Ta2ZrSi2C5 (space group P3m1)
functional: hybrid DFT (HSE06)
mean atomic volume: 13.0 Å3/atom

tetragonal scheelite bismuth orthovanadate, +2% uniaxial deformation along [001], cell otherwise fixed
functional: MACE-MPA-0 (machine-learned potential)
total energy per atom referenced to zero strain: 2.640 meV atom⁻¹
σ_uniaxial (tensile > 0): 3.043 GPa

Ba2PdGa (space group R3m)
functional: hybrid DFT (HSE06)
remark: without LO-TO splitting
maximum zone-center phonon frequency (no LO-TO splitting): 154 cm⁻¹

ZrPtGe (space group F-43m), under biaxial strain of -1.5% in the (001) plane
functional: DFT (PBEsol)
total energy per atom referenced to zero strain: 6.016 meV atom⁻¹
mean in-plane stress σ∥ (positive = tensile): -3.181 GPa

ilmenite-type magnesium metagermanate (space group R-3), -0.5% [0001] uniaxial strain
functional: AK13
computed energy band gap: 5.35 eV
lab value: unstrained MgGeO3 (Pbca): optical gap 5.68 eV (polycrystal, 295 K, diffuse reflectance)

BaYCuSe3 (space group Cmcm), under biaxial strain of -1% in the (001) plane
functional: DD-r2SCANH+SOC
computed direct band gap: 2.300 eV

Ni2PdIn (space group P4/mmm)
functional: LDA+SOC
density of states N(E) averaged over approximately EF ± 0.2 eV: 1.154 states/eV per atom
largest atomic spin magnetic moment: 0.223 Bohr magnetons
largest single-atom μ_orb (magnitude): 0.023 Bohr magnetons

CaCu2GaSi (space group I4mm), in the CaRh2GaSi lattice
functional: DFT (PBEsol)
phonon-limited basal-plane resistivity at 300 K: 17.39 μΩ·cm
c-axis electron-phonon resistivity at 300 K: 11.36 μΩ·cm
total EPC strength λ: 0.466
electronic mean free path ℓ at 300 K: 7.483 nm

TiFeMo (space group Imma)
functional: DFT (PBEsol)
formation energy: -0.11 eV atom⁻¹

YSc2S3 (space group P-3m1)
functional: PBEsol+SOC
density of states N(E) averaged over approximately EF ± 0.2 eV: 0.464 states/eV per atom

Mg3Zn2Se5 (space group I-4m2)
functional: DFT (PBEsol)
θD from elastic constants: 249.5 K

disodium peroxide (NaO) (space group P6_3/mmc), at 4.5 GPa
functional: LC-ωPBE
computed energy band gap: 10.06 eV

BaYAuTe3 (space group Cmcm)
functional: HSEsol
computed direct band gap: 1.427 eV

YPd2ZnGa2 (space group P-3m1)
functional: DFT (PBEsol)
K0: 107 GPa

HfPtPdAu (space group I-4m2)
functional: DFT (r2SCAN)
formation energy: -0.86 eV atom⁻¹

ScBiSb2Se2Te4 (space group Pm), +1.5% equibiaxial strain in (010), other strain components zero
functional: rVV10
total energy per atom referenced to zero strain: 3.038 meV atom⁻¹
mean in-plane stress σ∥ (positive = tensile): 0.958 GPa

CdRu2Al3 (space group P4/mmm)
functional: DFT (r2SCAN)
volumetric mass density: 7.337 g/cc
nearest-neighbor distance averaged over all atoms: 2.600 Å
lattice parameter along the a axis: 3.057 Å
c lattice constant: 9.577 Å
avg. NN distance at the Cd site (14 neighbors): 3.034 Å

Ba3Mn2S6 (space group I4/mmm)
functional: DFT (PBEsol)
K0: 55 GPa

In4NP2As (space group R3m)
functional: PET-MAD-S 1.6 (machine-learned potential)
mean atomic volume: 23.6 Å3/atom

Cd3HgS2Se2 (space group R3m), +2% biaxial strain in the (10-10) plane
functional: Stillinger-Weber (force field)
total energy per atom referenced to zero strain: 7.253 meV atom⁻¹
mean in-plane stress σ∥ (positive = tensile): 2.162 GPa

CdZnS2 (space group P-4m2), +1.6% [001] uniaxial strain
functional: GLLB-SC
computed energy band gap: 2.67 eV

SnPb3S3Se (space group Cm)
functional: DFT (PBEsol)
remark: doubtful: the cell and its end members may not have kept one structure
energy relative to the composition-weighted average of Pb4S3Se and Sn4S3Se in their C2/m forms: 3.901 meV atom⁻¹

Nb4InC2P (space group P-6m2)
functional: DFT (r2SCAN)
ρ(300 K): 30.1 μΩ·cm

Au3SeF2 (space group Immm)
functional: DFT (PBEsol)
mean atomic volume: 17.9 Å3/atom